First-principles data

| Formula | Space group | Case | Theory | Remark | Result | measured |
|---|---|---|---|---|---|---|
| strontium titanium oxide | P4mm, No. 99 | - | LAK | doubtful | energy relative to the Pm-3m structure -0.50 meV/atom | - |
| hafnium(IV) silicate | F-43m, No. 216 | - | PBEsol | doubtful | calculated smallest direct gap 4.896 eV | - |
| chromium thiobromide | - | sheet, +2.4% uniaxial strain in its plane, at right angles to a shortest lattice vector | HSE06 | - | electron affinity 5.48 eV | - |
| K3NbO8 | I-42m | - | HSE06@PBE | - | calculated band gap 5.10 eV | - |
| TiNbCSi | R3m | at 6 GPa | PBE | - | lattice constant a 3.046 Å; lattice constant c 19.77 Å; density 5.673 g/cm³; mean distance to the nearest neighbour 2.266 Å; mean distance from the Nb site to its 3 nearest neighbours 2.175 Å | - |
| WFe₂Al | Fm-3m, No. 225 | - | WC | not the ground state | density of states within about 0.2 eV of the Fermi level 0.804 states/eV per atom; mean Fermi velocity 1.849 10⁵ m/s; spin polarisation near the Fermi level 88.87 %; largest spin moment on one atom 0.525 μB | - |
| B₄PAsSb₂ | Cm, No. 8 | - | PBEsol | - | mean electron effective mass 0.30 electron masses | - |
| chalcopyrite CGSe | - | - | PBEsol+D3(BJ) | - | formation energy -0.33 eV per atom | formation enthalpy = -316.6 kJ/mol |
| Mn₃Co₆Ga₂Si | I4/mmm, No. 139 | - | MACE-MPA-0 (machine-learned potential) | - | formation energy -0.32 eV per atom | - |
| Ti2RuSeS2 | C2 | - | PBEsol | - | mean distance from the Ru site to its 6 nearest neighbours 2.493 Å | - |
| BAl₂AsSb₂ | P3m1, No. 156 | - | PBE | - | density 4.424 g/cm³; mean distance to the nearest neighbour 2.385 Å; lattice constant a 4.047 Å; lattice constant c 10.14 Å; mean distance from the B site to its 4 nearest neighbours 2.362 Å | - |
| NaCuO | I4/mmm, No. 139 | -3.6% biaxial strain in the (001) plane | RPBE | - | volume 15.8 Å³ per atom | unstrained NaCuO (I4/mmm): volume = 15.27 Å³/atom (diffraction) |
| CSnO4 | P21 | - | HSE06@PBE | - | calculated smallest direct gap 3.550 eV | - |
| zirconium(IV) selenide | P2₁/c, No. 14 | - | r2SCAN+D3(BJ) | - | formation energy -1.49 eV per atom | - |
| In2GaAlP4 | P-4m2 | +1% biaxial strain in the (001) plane, other dimensions held | GW (G₀W₀@PBE) | - | calculated smallest direct gap 1.835 eV | - |
| RbNaTa2O6 | P4/mmm | - | PBE | - | shear modulus (Hill average) 105.3 GPa; Young's modulus (Hill average) 266.4 GPa; elastic constant C11 410.8 GPa; elastic constant C12 81.75 GPa; elastic constant C13 74.70 GPa | - |
| ordered Hf₀.₅Zr₀.₅N | P4/nmm, No. 129 | +3.6% shear strain between [100] and [001] | vdW-DF-C09 | - | density of states within about 0.2 eV of the Fermi level 0.295 states/eV per atom | - |
| LaYAlScO₆ | R3, No. 146 | - | r2SCAN | - | volume 14.0 Å³ per atom | - |
| nichromite (nickel(II) chromite) | - | -1.5% uniaxial strain along [001] | rigid-ion Morse (force field) | - | volume 10.5 Å³ per atom | unstrained NiCr2O4 (Fd-3m): volume = 10.24 Å³/atom (302 K, diffraction) |
| Li₂VNbO₆ | P4/m, No. 83 | on the lattice of Li2TaNbO6 | r2SCAN | doubtful | hole mass (harmonic mean over directions) 1.834 m_e | - |
| BiSbSe₃ | Cm, No. 8 | - | PET-MAD-S 1.6+D3(BJ) (machine-learned potential) | - | volume 27.9 Å³ per atom | - |
| GeSn₃S₅Se₃ | Pm, No. 6 | - | PBE+D3(BJ) | - | formation energy -0.39 eV per atom | - |
| boron monoarsenide | - | sheet | HSEsol | - | calculated band gap 1.16 eV | - |
| Tl2CO3 | C2/m | - | mBJ | - | calculated smallest direct gap 3.604 eV | - |
| PtPdGe | I-4m2, No. 119 | on the lattice of PtNiGe | PBEsol | - | density of states within about 0.2 eV of the Fermi level 0.237 states/eV per atom; mean Fermi velocity 11.21 10⁵ m/s; Drude plasma energy (mean over directions) 7.407 eV; Drude plasma energy (in the basal plane) 6.015 eV; Drude plasma energy (along c) 9.605 eV; resistivity times mean free path, ρλ (mean over directions) 10.51 10⁻¹⁶ Ω m² | - |
| tetragonal PbTiO3 | P4mm | - | r2SCAN | doubtful | lattice constant c 4.365 Å; shortest distance from Pb to another atom 2.496 Å | a = 3.902, c = 4.147 Å (tetragonal) |
| TaWMoAl | F-43m, No. 216 | - | r2SCAN | - | density of states within about 0.2 eV of the Fermi level 1.030 states/eV per atom; mean Fermi velocity 3.570 10⁵ m/s | - |
| VFe₂Al | Fm-3m, No. 225 | - | LDA | - | volume 10.9 Å³ per atom | - |
| Mn₃Fe₉Co₄ | Pmmm, No. 47 | -0.75% uniaxial strain along [001] | PBEsol | - | density of states within about 0.4 eV of the Fermi level 0.981 states/eV per atom; spin polarisation near the Fermi level 19.79 %; largest spin moment on one atom 2.486 μB | - |
| Ga₄B₂N₃Sb₃ | Cm, No. 8 | - | PET-MAD-S 1.6 (machine-learned potential) | - | formation energy 0.06 eV per atom | - |
| ordered GaSe₀.₅S₀.₅ | P3m1, No. 156 | P3m1 order with 33% unlike pairs | r2SCAN | doubtful: it includes the strain energy of another functional's geometry | energy relative to the P-6m2 order with 33% unlike pairs -0.054 meV/atom | - |
| tin monotelluride | Fm-3m, No. 225 | on the lattice of GeTe | PBE | doubtful | density of states within about 0.2 eV of the Fermi level 0.068 states/eV per atom | - |